Computed values

Q: What does DFT-LDA give for hcp Y ([11-20] axis strained uniaxially by +1.5%)?
A: The calculated electronic band gap is 0.00 eV.
As measured, unstrained Y (α, P63/mmc) has a band gap of 0 eV (a metal, no gap).

Q: What does PBE0 give for Ge2SnTiO6 (P4mm)?
A: The calculated electronic band gap is 2.85 eV.

Task: estimate the DFT (PBE) result for Mo6InAs (Pm-3).
Answer: calculated electronic band gap 0.00 eV

Q: What does PBE0@PBE give for t-ZrO2?
A: The calculated electronic band gap is 6.78 eV.
When ZrO2 (P42/nmc) is measured, the band gap is 5.8 eV (tetragonal).

Q: What does GW (G0W0 from PBE) give for 2H-AlP?
A: The calculated electronic band gap is 2.82 eV.
Experiment gives AlP (zincblende, F-43m) a band gap of 2.43 eV (300 K, indirect).

Q: What does GFN1-xTB (tight binding) give for Ge3C (P63mc) (under biaxial strain of +2.25% in the (0001) plane)?
A: The calculated electronic band gap is 0.00 eV.

Q: What does r2SCAN meta-GGA give for Y2Al3BN6 (Cm)?
A: The calculated electronic band gap is 2.48 eV.

Task: estimate the r2SCAN meta-GGA result for Ge2As2Te5 (P-3m1) (under biaxial strain of +4.5% in the (0001) plane) (remark: doubtful: the gap is so narrow that the bands may be crossed or inverted).
Answer: calculated electronic band gap 0.08 eV

Task: estimate the DFT (PBEsol) result for K2ClBr (Cm).
Answer: calculated electronic band gap 4.54 eV

Task: estimate the RPBE result for TaNbFe4In2 (R-3m).
Answer: calculated electronic band gap 0.00 eV

Q: What does r2SCAN meta-GGA give for ZrGeO4 (I-4m2) (under 2 GPa)?
A: The calculated electronic band gap is 3.69 eV.

Q: What does DFT-LDA give for Ta5P6 (P63/mcm) ([11-20] axis strained uniaxially by +3%)?
A: The calculated electronic band gap is 0.00 eV.

Q: What does DFT (PBEsol) give for B20 RuGe (P213) (remark: doubtful: the gap is so narrow that the bands may be crossed or inverted)?
A: The calculated electronic band gap is 0.14 eV.
Experimentally, it has a band gap of 0.15 eV (B20 cubic, ceramic, electrical resistivity).

Task: estimate the HSE06@PBE result for alpha-Si3N4 (P31c) (under biaxial strain of -1% in the (10-10) plane).
Answer: calculated electronic band gap 6.03 eV
When unstrained Si3N4 (P31c) is measured, the optical gap is 5.6 eV (powder, diffuse reflectance edge).

Task: estimate the PBE+D4 result for Cs2SiF6 (Fm-3m) ([111] axis strained uniaxially by +2%).
Answer: calculated electronic band gap 7.20 eV

Task: estimate the r2SCAN meta-GGA result for Cu2NiSe3 (P-6m2).
Answer: calculated electronic band gap 0.00 eV

Q: What does PBE0@PBE give for Ge3Si3N8 (R3) ([0001] axis strained uniaxially by -0.75%)?
A: The calculated electronic band gap is 5.07 eV.

Task: estimate the revPBE+SOC result for Mg2Zn2S3Se (P3m1) (under biaxial strain of +1.6% in the (10-10) plane).
Answer: calculated electronic band gap 1.92 eV

Task: estimate the HSE06@PBE result for Ba2ZrSnO6 (P4/mmm) (under 6 GPa).
Answer: calculated electronic band gap 5.11 eV
Measurements on BaZr0.5Sn0.5O3 (alloy, Pm-3m) at ambient pressure find a band gap of 4.2 eV (UV-vis diffuse reflectance at room temperature).

Q: What does HSE03 give for TiO2(B) (C2/m) (under biaxial strain of +3% in the (001) plane)?
A: The calculated electronic band gap is 4.01 eV.
When TiO2 (TiO2 (B), C2/m) is measured, the band gap is 3.0 eV (n-type).

Q: What does DFT (PBEsol) give for In2GaTlTe6 (P-6m2)?
A: The calculated electronic band gap is 0.00 eV.

Task: estimate the WC result for zinc-blende SiGe (F-43m) (under biaxial strain of -2.25% in the (001) plane).
Answer: calculated electronic band gap 0.21 eV
Measurements on Si0.5Ge0.5 (alloy, amorphous) find an optical gap of 1.45 eV (film, hydrogenated a-Si,Ge:H, about 50 at.% Ge, glow discharge, Tauc plot).

Task: estimate the DFT (PBE) result for NbWTe4 (Cm).
Answer: calculated electronic band gap 0.00 eV

Task: estimate the GLLB-SC result for AgYS2 (R-3m).
Answer: calculated electronic band gap 3.88 eV

Q: What does DFT-LDA give for NiCo2SiGe (P-6m2) (under biaxial strain of -3% in the (0001) plane)?
A: The calculated electronic band gap is 0.00 eV.

Task: estimate the HSE06 hybrid DFT result for cubic GeTe (Fm-3m) (remark: doubtful: the step to a band edge, which was taken from another method's bands, may not hold here).
Answer: calculated electronic band gap 0.53 eV
When GeTe (amorphous) is measured, the optical gap is 0.7 eV (298 K, Tauc gap).

Q: What does DFT (PBE) give for Co3NiGe4 (R3) (cell parameters taken from Co3NiSi4)?
A: The calculated electronic band gap is 0.00 eV.

Task: estimate the HSE06 hybrid DFT result for BaPbTiSnO6 (P42/mmc).
Answer: calculated electronic band gap 4.00 eV

Task: estimate the DFT (PBEsol) result for an atomically thin sheet of BiInSe3 (uniaxial strain ε_yy = +3.6%, y in-plane and ⊥ shortest lattice vector).
Answer: calculated electronic band gap 0.78 eV

Task: estimate the DFT (PBE) result for Te (C2/m) (remark: doubtful: it relaxed to a cell whose proportions differ from the given one's by over 8%).
Answer: calculated electronic band gap 0.00 eV
Experiment gives Te (P3121) a band gap of 0.34 eV (300 K).

Task: estimate the GLLB-SC result for zinc-blende ZnS (F-43m).
Answer: calculated electronic band gap 3.45 eV
Measurements on ZnS (F-43m) find a band gap of 3.6 eV (sphalerite).

Q: What does HSE06@PBE give for InGaN2 (P3m1) (under biaxial strain of +1% in the (0001) plane)?
A: The calculated electronic band gap is 1.32 eV.
In experiments on In0.5Ga0.5N (alloy, wurtzite, P63mc), the band gap is 1.75 eV (film, 295 K, optical absorption).